{"compound": "trigonal CdMn3Te4", "space_group": "P-3m1", "system": "[11-20] axis strained by +3%, remaining dimensions unchanged", "method": "PBE", "remark": "not the ground state", "magnetic moment per atom [μB/atom]": 1.62}
{"compound": "cubic RbBr", "space_group": "Fm-3m", "system": "constrained to the RbI lattice", "method": "GW (G0W0 from PBE)", "calculated band gap Eg [eV]": 6.57, "experiment": "unstrained RbBr (rock salt, Fm-3m): band gap = 7.2 eV (mostly low-temperature values)"}
{"compound": "SnSe", "system": "isolated sheet, +4.8% in-plane biaxial strain", "method": "HSE06@PBE", "calculated direct band gap [eV]": 1.706}
{"compound": "monoclinic ZrO2", "system": "(001) plane strained biaxially by +2%", "method": "PBEsol", "unit-cell parameter a [angstrom]": 5.231, "b [angstrom]": 5.317, "lattice constant c [angstrom]": 5.215, "crystallographic density Dx [g/cm³]": 5.738, "mean NN distance [angstrom]": 2.111, "shortest O–neighbor distance in the first coordination shell [angstrom]": 2.082, "experiment": "ZrO2 (monoclinic (baddeleyite), P21/c): a = 5.145, b = 5.208 Å (on the paper's own axes); unstrained ZrO2 (monoclinic, P21/c): density = 5.65 g/cm³"}
{"compound": "trigonal In8Te2Se3S3", "space_group": "P3m1", "method": "PBE0", "calculated band gap Eg [eV]": 1.50}
{"compound": "monoclinic W2Mo2Se7Te", "space_group": "Pm", "system": "(001) plane strained biaxially by -2%", "method": "PBE0@PBE", "calculated direct band gap [eV]": 1.962}
{"compound": "monoclinic GeSn3O8", "space_group": "C2/m", "method": "rigid-ion Morse (force field)", "cell volume per atom [Å3/atom]": 11.3}
{"compound": "hexagonal NbWCo6", "space_group": "P-6m2", "method": "PBEsol", "remark": "without LO-TO splitting", "highest phonon wavenumber at q = 0 (without LO–TO splitting) [cm⁻¹]": 312}
{"compound": "cubic BaHg", "space_group": "Pm-3m", "system": "(001)-plane biaxial strain: +2%, cell clamped out of plane", "method": "PET-OMat-S (machine-learned potential)", "energy relative to the unstrained structure [meV per atom]": 5.176, "average of the two in-plane principal stresses (tension taken as positive) [GPa]": 1.041}
{"compound": "monoclinic Mg4Zn3O7", "space_group": "Cm", "system": "[001] axis strained by +3%, remaining dimensions unchanged", "method": "PBEsol", "mean NN distance [angstrom]": 2.125, "shortest Mg–neighbor distance in the first coordination shell [angstrom]": 2.114, "longest Mg bond length in the first coordination shell [angstrom]": 2.141}
{"compound": "tetragonal InNaSe", "space_group": "P4/mmm", "method": "r2SCAN", "remark": "doubtful", "density of states within about 0.2 eV of the Fermi energy [states/eV per atom]": 0.328}
{"compound": "Al4PAs3", "space_group": "Amm2", "method": "PET-MAD-S 1.6 (machine-learned potential)", "remark": "without LO-TO splitting", "highest phonon wavenumber at q = 0 (without LO–TO splitting) [cm⁻¹]": 395}
{"compound": "orthorhombic Ag4Cu3In3", "space_group": "Amm2", "system": "P = 10 GPa", "method": "PBEsol", "density of states within about 0.2 eV of the Fermi energy [states/eV per atom]": 0.263}
{"compound": "L12 Fe3Pd", "space_group": "Pm-3m", "method": "r2SCAN", "density of states within about 0.2 eV of the Fermi energy [states/eV per atom]": 0.957, "mean Fermi speed [10⁵ m/s]": 3.118, "spin polarization near the Fermi level [%]": -70.05, "maximum site-projected spin moment [μB]": 3.041}
{"compound": "monoclinic CrTiRu2O8", "space_group": "P2/m", "method": "LAK", "remark": "doubtful", "density of states within about 0.4 eV of the Fermi energy [states/eV per atom]": 0.642}
{"compound": "tetragonal SrAl2HfO6", "space_group": "P4/mmm", "method": "PBE0@PBE", "calculated direct band gap [eV]": 5.311}
{"compound": "Ag3Cu2NiSn2", "space_group": "R3m", "system": "at 8 GPa", "method": "PBEsol", "density of states within about 0.2 eV of the Fermi energy [states/eV per atom]": 0.343}
{"compound": "tetragonal Ba2SrTi3O9", "space_group": "P4/mmm", "system": "ε_[001] = +1%, uniaxial", "method": "HSE06", "calculated band gap Eg [eV]": 3.11}
{"compound": "wurtzite GaP", "space_group": "P6_3mc", "system": "(0001) plane strained biaxially by -0.75%", "method": "GW (G0W0 from PBEsol)", "calculated band gap Eg [eV]": 2.03, "experiment": "GaP (P63mc): band gap = 2.19 eV (nanostructure, film, 10 K, photoluminescence excitation)"}
{"compound": "CrSi2-type TaGe2", "method": "r2SCAN+SOC", "cell volume per atom [Å3/atom]": 16.0, "experiment": "volume = 15.79 Å³/atom (diffraction)"}
{"compound": "tetragonal MnFeCo", "space_group": "I4mm", "system": "ε_[100] = +2%, uniaxial", "method": "WC", "magnetic moment per atom [μB/atom]": 2.00}
{"compound": "trigonal CrMoN2", "space_group": "P-3m1", "method": "MACE-MPA-0 (machine-learned potential)", "remark": "without LO-TO splitting", "highest phonon wavenumber at q = 0 (without LO–TO splitting) [cm⁻¹]": 650}
{"compound": "cubic Be2C", "space_group": "Fm-3m", "system": "ε_[111] = -1.5%, uniaxial", "method": "TPSS", "average electron effective mass [m_0]": 0.29}
{"compound": "monoclinic InSe", "method": "revPBE+D3(BJ)", "calculated direct band gap [eV]": 0.978, "experiment": "InSe (layered): smallest direct gap = 1.42 eV (optical)"}
{"compound": "willemite-II Si3N4", "system": "ε_[001] = +1.5%, uniaxial", "method": "PBE", "calculated direct band gap [eV]": 4.179, "experiment": "unstrained Si3N4 (Fd-3m): band gap = 5.05 eV"}
{"compound": "monoclinic Li5NbO5", "space_group": "C2/m", "method": "vdW-DF-cx", "remark": "doubtful", "orientationally averaged effective hole mass (harmonic average) [m_0]": 1.868}
{"compound": "MgCd2CuS4", "space_group": "P3m1", "method": "PET-OMat-S (machine-learned potential)", "E_f [eV atom⁻¹]": -0.66}
{"compound": "6H-SiC", "space_group": "P63mc", "system": "started as P63mc", "method": "PBE+D3(BJ)", "remark": "doubtful: it includes the strain energy of another functional's geometry", "total energy per atom referenced to the wurtzite (B4) structure [meV per atom]": -3.91}
{"compound": "CsCl-type AgBr", "space_group": "Pm-3m", "method": "r2SCAN", "crystallographic density Dx [g/cm³]": 6.877, "mean NN distance [angstrom]": 3.088, "unit-cell parameter a [angstrom]": 3.566, "shortest Ag nearest-neighbor distance [angstrom]": 3.088, "experiment": "AgBr (rock salt, Fm-3m): density = 6.476 g/cm³ (single crystal, 300 K, X-ray)"}
{"compound": "trigonal IrAl", "space_group": "P3m1", "method": "PBE", "density of states within about 0.2 eV of the Fermi energy [states/eV per atom]": 0.518}
{"compound": "monoclinic PtPdSi2", "space_group": "P2_1/m", "system": "(001)-plane biaxial strain: -3%, cell clamped out of plane", "method": "MACE-MPA-0 (machine-learned potential)", "energy relative to the unstrained structure [meV per atom]": 34.28, "average of the two in-plane principal stresses (tension taken as positive) [GPa]": -13.66}
{"compound": "monoclinic Sr2MnGaF9", "space_group": "P2_1", "method": "PBE+U", "unit-cell parameter a [angstrom]": 5.975, "b [angstrom]": 7.548, "lattice constant c [angstrom]": 8.575, "conventional-cell β [degrees]": 94.20}